Crystal; Symmetry; System; Theory; Atomic volume [Å3/atom]; expt.
CsRbSbF5; Amm2; biaxially strained by +0.8% in the (100) plane; PET-MAD-S 1.6+D3(BJ) (machine-learned potential); 19.8; -
HfTiSe2Te2; Pm; biaxially strained by +0.5% in the (100) plane; HSE06+D3(BJ); 24.4; -
Be2PdO4; Cmmm; -; DFT (LDA); 8.1; -
zircon-type scandium vanadate; -; external pressure of 8 GPa; HISS; 11.1; ScVO4 (I41/amd) at ambient pressure: volume = 11.79 Å³/atom (296 K, diffraction)
SrZnCuGe2; I-4m2; -; optB88-vdW; 19.7; -
dimolybdenum nitride (Mo2N); R-3m; external pressure of 8 GPa; WC; 11.6; Mo2N (I41/amd) at ambient pressure: volume = 11.76 Å³/atom (diffraction)
cesium zirconium chloride (Cs2ZrCl6); P-3m1; +1.5% uniaxial deformation along [1-100]; vdW-DF-cx; 30.2; unstrained Cs2ZrCl6 (Fm-3m): volume = 31.50 Å³/atom (diffraction)
InNbCu4; F-43m; -; PET-OMat-S (machine-learned potential); 14.4; -
ScCo2Hf; Fm-3m; -; PET-OMat-S (machine-learned potential); 15.5; -
SrLa2AlC; P4/mmm; -; DFT-r2SCAN; 29.0; -
TiSi2S6; P-31m; -; LAK; 17.7; -
magnesium indium oxide (MgIn2O4); P21/m; -; vdW-DF3-opt2; 13.5; -
YAsTe; P4/nmm; external pressure of 1.5 GPa; DFT-r2SCAN; 24.7; -
Be2Zn3SSe4; R3m; external pressure of 6 GPa; r2SCAN+rVV10; 18.3; -
Sr2MnPbTe4; P2/m; -; DFT-PBEsol; 32.3; -
SrIn2P2; P63/mmc; -; DFT-r2SCAN; 26.4; volume = 25.86 Å³/atom (90 K, diffraction)